| Compound | experimental value | Method | Cell parameter a [angstrom] | b lattice parameter [angstrom] | Length of lattice vector c [angstrom] |
|---|---|---|---|---|---|
| γ-triphosphorus pentanitride | a = 2.613 Å (powder XRD, on the paper's own axes) | DFT (PBE) | 2.629 | 13.06 | 4.493 |